{"formula": "Ag5MgSr", "sg": "I-4m2", "xc": "PET-MAD-S 1.6 (machine-learned potential)", "lowest optical phonon frequency at Γ (imaginary shown as negative) [cm-1]": 67.91}
{"formula": "IrSn2", "sg": "I4/mcm", "xc": "HSEsol+SOC", "electronic density of states near the Fermi level (within about 0.2 eV) [states/eV per atom]": 0.230}
{"formula": "vacancy-ordered double perovskite Rb2SnCl6", "sg": "Fm-3m", "experiment": "optical gap = 4.42 eV (powder, diffuse reflectance)", "xc": "DSH", "theoretical band gap Eg [eV]": 5.78}
{"formula": "ZrWN", "sg": "P31m", "xc": "MN15-L", "electronic density of states near the Fermi level (within about 0.2 eV) [states/eV per atom]": 0.309}